{"compound": "Tl2O", "system": "ultrathin sheet, -3% biaxial strain in its plane", "method": "PBE+SOC", "ionization energy [eV]": 4.64}
{"compound": "RbCrPbO4", "space_group": "Pnma", "method": "r²SCAN", "magnetic moment [μB per atom]": 0.14}
{"compound": "Pb2GaVO6", "space_group": "P4/mmm", "method": "vdW-DF-cx", "remark": "doubtful: it includes the strain energy of another functional's geometry", "formation energy [eV per atom]": -1.86}
{"compound": "SiPt", "space_group": "I-4m2", "method": "GGA-PBEsol", "density of states within about 0.2 eV of the Fermi level [states/eV per atom]": 0.458, "mean Fermi velocity [10⁵ m/s]": 7.545}
{"compound": "MgV2O6", "space_group": "C2/m", "method": "LAK", "hole mass (harmonic mean over directions) [m_e]": 3.289}
{"compound": "MgHg2O3", "space_group": "Cmc21", "method": "r2SCAN+rVV10", "remark": "doubtful: it includes the strain energy of another functional's geometry", "formation energy [eV per atom]": -1.16}
{"compound": "Na2V3S6Te", "space_group": "P-62m", "system": "+1.12% shear strain between [0001] and [1-100]", "method": "LDA", "density of states within about 0.4 eV of the Fermi level [states/eV per atom]": 0.388, "energy relative to the unstrained cell [meV/atom]": 0.066, "shear stress [GPa]": 0.115}
{"compound": "ZrSiO4", "space_group": "Imm2", "method": "PET-OMat-S (machine-learned potential)", "volume [Å³ per atom]": 24.3, "measured": "ZrSiO4 (I41/amd): volume = 10.88 Å³/atom (diffraction)"}
{"compound": "BP", "space_group": "Fmm2", "method": "rSCAN", "calculated band gap [eV]": 0.00, "measured": "BP (F-43m): band gap = 2.0 eV (300 K)"}
{"compound": "CsSb2Se4", "space_group": "P-1", "method": "PBE+D3(BJ)", "hole mass (harmonic mean over directions) [m_e]": 0.608}
{"compound": "Pb2CuS3", "space_group": "P-6", "method": "PET-OMat-S (machine-learned potential)", "bulk modulus [GPa]": 34}
{"compound": "Ag2CdGeSe4", "space_group": "P1", "method": "AM05", "remark": "doubtful: it includes the strain energy of another functional's geometry", "formation energy [eV per atom]": -0.27}
{"compound": "ZrN", "space_group": "P63/mmc", "system": "started as P-3m1", "method": "GGA-PBEsol", "density [g/cm³]": 7.455, "mean distance to the nearest neighbour [Å]": 2.273, "lattice constant a [Å]": 3.158, "lattice constant c [Å]": 5.429, "shortest distance from Zr to another atom [Å]": 2.273, "measured": "ZrN (NaCl type, Fm-3m): density = 7.349 g/cm³ (X-ray density)"}
{"compound": "TiTaC2", "space_group": "P4/mmm", "method": "GGA-PBE", "volume [Å³ per atom]": 10.8}
{"compound": "β-quartz SiO2", "method": "BKS (force field)", "remark": "doubtful", "energy relative to the Pna21 structure [meV/atom]": -61.20}
{"compound": "MnTaO2Se2", "space_group": "Cmmm", "method": "GGA-PBEsol", "density [g/cm³]": 7.276, "mean distance to the nearest neighbour [Å]": 2.185, "lattice constant a [Å]": 7.097, "lattice constant b [Å]": 8.832, "lattice constant c [Å]": 3.101, "mean distance from the Mn site to its 2 nearest neighbours [Å]": 2.285}